DFT results

PBEsol predicts that GdAu2 (space group P6/mmm) (P = 3 GPa) has a total magnetic moment per atom of 2.38 μB/atom.
In the lab, unstrained InN (P63mc) shows a band gap of 0.7 eV (photoluminescence). LAK predicts that w-indium mononitride (uniaxial [1-100] strain of +0.75%) has a calculated minimum direct band gap of 0.213 eV.
Measurements on Ti (P63/mmc) find a volume of 17.64 Å³/atom (diffraction). PBEsol gives Ti (space group Fm-3m) an average volume per atom of 16.8 Å^3/atom.
LDA gives Ti6CN5 (space group P2/m) (remark: doubtful: it includes the strain energy of another functional's geometry) a formation energy per atom of -2.23 eV/atom.
Experimentally, unstrained BaTiO3 (Pm-3m) has a volume of 13.14 Å³/atom (298 K, diffraction). rigid-ion Morse (force field) gives cubic perovskite barium titanium oxide ((110) biaxial strain, ε = +2.4%) an average volume per atom of 13.3 Å^3/atom.
When WS2 (P63/mmc) is measured, the highest zone-centre phonon is 438 cm⁻¹ (at 300 K, by infrared reflectance, on a pressed pellet). PBE+D3(BJ) predicts that tungsten(IV) sulfide (space group P63/mmc) ((0001) biaxial strain, ε = -1%) (remark: without LO-TO splitting) has a top zone-centre optical mode of 443 cm⁻¹.
SevenNet-l3i5 (machine-learned potential) gives Sn2SSe (space group P4/mmm) a G_VRH of 22.06 GPa, a polycrystalline Young's modulus (Hill) of 58.25 GPa, an elastic stiffness c11 of 82.84 GPa, an elastic stiffness c12 of 58.17 GPa, an elastic stiffness c13 of 21.94 GPa and an elastic stiffness c33 of 117.2 GPa.
PBE gives GeInGaSe4 (space group I-4m2) a calculated density of 5.678 g/cm^3, an average nearest-neighbour interatomic distance of 2.646 Å, a cell parameter a of 5.618 Å, a unit-cell parameter c of 10.62 Å and a ⟨d_NN⟩ (In site, 6-fold coordination) of 2.767 Å.
PBE predicts that LuCuSn (space group P63mc) has a density of states within about 0.2 eV of the Fermi energy of 0.164 states/eV per atom.
PBEsol gives Na2Cd3Te4 (space group P-43m) a CBM effective mass of 0.10 m₀.
PET-OMat-S (machine-learned potential) gives ScNbSn2 (space group Pmn21) a bulk modulus of 91 GPa.
PBEsol gives ScNbSi2 (space group Pmn21) ((010) biaxial strain, ε = -2.4%) a lowest Γ-point phonon frequency excluding acoustic modes (imaginary reported as negative) of 161.7 cm⁻¹.
PBE predicts that ordered Sn0.5Ge0.5S0.5Te0.5 (space group Cm) (uniaxial [010] strain of -3%) has a longest S bond length in the first coordination shell of 2.719 Å and a mean transverse strain ε_trans of 1.032 %.
LDA gives ε-titanium(II) hydride a density of states within about 0.2 eV of the Fermi energy of 0.440 states/eV per atom.
PBE+D3(BJ) gives BiNbSe4 (space group P-6m2) a cell parameter a of 3.567 Å, a unit-cell parameter c of 13.08 Å, a calculated density of 7.114 g/cm^3 and an average nearest-neighbour interatomic distance of 2.755 Å.
RPBE gives SrCaTiMnO6 (space group Pmmm) a total magnetic moment per atom of 0.30 μB/atom.
r2SCAN+rVV10 predicts that Ge2In2O5 (space group P-3m1) has a CBM effective mass of 0.20 m₀.
PBE+D3(BJ) predicts that Cd2As3I (space group C2/c) ((001) biaxial strain, ε = +4.5%) has a directional harmonic mean hole mass ⟨1/m_h*⟩⁻¹ of 0.421 m₀.
Experiment gives FeF2 (amorphous) a saturation moment per atom of 1.3 μB (film, approximate; saturated at high field, below 21 K, magnetization). WC predicts that rutile iron difluoride (space group P42/mnm) (uniaxial [100] strain of +2%) has a total magnetic moment per atom of 0.00 μB/atom.
PBE gives Ba3Ca3AlBiO2 (space group P-4m2) a calculated E_g of 0.00 eV.
MACE-MPA-0 (machine-learned potential) predicts that Li4CaZnSn2 (space group R-3m) has an average volume per atom of 20.0 Å^3/atom.
PBE gives TaW2Ti (space group Pmmm) (constrained to the TaW2Mo lattice) a calculated E_g of 0.00 eV.
Measurements on GeTe (Fm-3m) find a volume of 27.16 Å³/atom (diffraction). SevenNet-0 (machine-learned potential) predicts that cubic GeTe (space group Fm-3m) has an average volume per atom of 27.1 Å^3/atom.
Experiment gives NiAs2 (rammelsbergite, Pnnm) a density of 6.97 g/cm³. PBEsol gives NiAs2 (space group Fm-3m) a cell parameter a of 5.782 Å, a calculated density of 7.167 g/cm^3, an average nearest-neighbour interatomic distance of 2.504 Å, a d_min(Ni–first shell) of 2.504 Å and a longest Ni bond length in the first coordination shell of 2.504 Å.
When Ge (Fd-3m) at ambient pressure is measured, the volume is 22.63 Å³/atom (diffraction). GFN1-xTB (tight binding) gives germanium (space group Ia-3) (P = 8 GPa) an average volume per atom of 20.5 Å^3/atom.
PBE+D3(BJ) predicts that ordered VSe0.5Te1.5 (space group P-3m1) has a formation energy per atom of -0.38 eV/atom.
PBEsol predicts that NiGa2S2Se2 (space group C2) has a total magnetic moment per atom of 0.27 μB/atom.
WC gives a 2D form of vanadium(IV) telluride a spin polarization near E_F of -20.23 %.
PBE predicts that a 2D form of NiAsS3 (constrained to the NiPS3 lattice) has a WF of 5.01 eV.
PBEsol gives rock-salt lanthanum monosulphide a density of states within about 0.2 eV of the Fermi energy of 0.586 states/eV per atom and a mean Fermi speed of 6.800 10⁵ m/s.
When SbSBr (Pnma) is measured, a = 8.2, b = 3.95, c = 9.7 Å (diffraction, on the paper's own axes). When unstrained SbSBr (Pnma) is measured, the density is 4.94 g/cm³ (298 K, X-ray). PBE+D3(BJ) gives antimony sulfide bromide (space group Pnma) ((010) biaxial strain, ε = -2%) a cell parameter a of 8.017 Å, a b-axis length of 3.971 Å, a unit-cell parameter c of 9.530 Å, a calculated density of 5.117 g/cm^3, an average nearest-neighbour interatomic distance of 2.655 Å and a d_min(Sb–first shell) of 2.511 Å.
PET-MAD-S 1.6 (machine-learned potential) gives Hg3SeTe2 (space group Imm2) (remark: without LO-TO splitting) a top zone-centre optical mode of 160 cm⁻¹.